Task: estimate the PW91 result for TiRuIr<sub>2</sub>O<sub>8</sub> in Cmm2.
Answer: calculated band gap 0.00 eV

Q: What does SCAN give for In<sub>6</sub>WO<sub>12</sub> in R-3?
A: The calculated band gap is 2.65 eV.

Task: estimate the r2SCAN+D3(BJ)-ATM result for Al2Ga4P3As3 in P1 (-2% uniaxial strain along [010]).
Answer: calculated band gap 1.46 eV

Measurements on YNbO4 (C2/c) find an optical gap of 4.4 eV (at an unstated temperature, from Tauc plots of transmittance, on a single crystal).
Q: What does HSEsol give for YNbO<sub>4</sub> in P-4m2?
A: The calculated band gap is 3.11 eV.

Experiment gives ZnTe (P63mc) a band gap of 2.3 eV (nanostructure, micro-photoluminescence of single nanowires at room temperature).
Q: What does PBE+D3(BJ) give for wurtzite ZnTe in P6<sub>3</sub>mc?
A: The calculated band gap is 1.22 eV.

Task: estimate the HSE06@PBE result for an isolated sheet of ZnAl<sub>2</sub>S<sub>4</sub>.
Answer: calculated band gap 2.63 eV

Task: estimate the DFT (LDA) result for Au<sub>3</sub>CuSi<sub>4</sub> in P2/m.
Answer: calculated band gap 0.00 eV

Q: What does DFT-PBE give for beta-TiBr3 in P63/mcm?
A: The calculated band gap is 0.00 eV.

Task: estimate the GLLB-SC result for Hf<sub>3</sub>Si<sub>3</sub>N<sub>8</sub> in C2 (at 20 GPa).
Answer: calculated band gap 3.44 eV

Task: estimate the DFT-PBEsol result for BaCaW2O8 in I-4 (at 15 GPa).
Answer: calculated band gap 3.82 eV

Q: What does DFT-PBEsol give for Ta<sub>3</sub>W<sub>2</sub>C<sub>5</sub> in R-3m (+1.8% shear deformation between [1-100] and [11-20])?
A: The calculated band gap is 0.00 eV.

Q: What does DFT-PBEsol give for HfWO<sub>5</sub> in Pm?
A: The calculated band gap is 0.34 eV.

Q: What does HSE06@PBE give for ordered Si<sub>2.5</sub>Ge<sub>0.5</sub>C<sub>2</sub> in I-4 (biaxial ε<sub>∥</sub> = -0.5%, (001) plane)?
A: The calculated band gap is 1.60 eV.

Q: What does HSE06@PBE give for ordered AlAs<sub>0.5</sub>Sb<sub>0.5</sub> in R3m (biaxial ε<sub>∥</sub> = +1%, (0001) plane)?
A: The calculated band gap is 1.01 eV.

Experiment gives Al4C3 (R-3m) a band gap of 2.3 eV (single crystal, optical absorption).
Q: What does PBE+D3(BJ) give for Al<sub>4</sub>C<sub>3</sub> in R-3m?
A: The calculated band gap is 0.93 eV.

As measured, CaSb2O6 (P-31m) has a band gap of 5.0 eV (powder, optical).
Task: estimate the WC result for rosiaite-type CaSb<sub>2</sub>O<sub>6</sub>.
Answer: calculated band gap 2.86 eV

As measured, GeS2 (phase not stated) has a band gap of 3.4 eV.
Task: estimate the DFT-HSE06 result for tetragonal GeS<sub>2</sub> in I-42d.
Answer: calculated band gap 3.28 eV

Task: estimate the DFT-r2SCAN result for NaLaHf2O6 in I-42m.
Answer: calculated band gap 4.55 eV

Q: What does HSE06@PBE give for BiPF<sub>10</sub> in P-1?
A: The calculated band gap is 3.92 eV.

Q: What does DFT-PBEsol give for Ba2TiNbO6 in P4/mmm (at 5 GPa)?
A: The calculated band gap is 0.00 eV.

Experimentally, MnF2 (P42/mnm) has a band gap of 9.0 eV (rutile).
Task: estimate the r2SCANh result for rutile MnF<sub>2</sub> in P4<sub>2</sub>/mnm.
Answer: calculated band gap 4.25 eV

Q: What does DFT-PBEsol give for In5Al2P2As5 in R3m?
A: The calculated band gap is 0.19 eV.

Task: estimate the optB88-vdW result for K2Na2OI2 in I4/mmm (+1.2% biaxial strain in the (001) plane).
Answer: calculated band gap 1.46 eV

Q: What does HSE06@PBE give for ordered GaSe<sub>0.5</sub>S<sub>0.5</sub> in P-6m2 (-1% [1-100] uniaxial strain)?
A: The calculated band gap is 1.91 eV.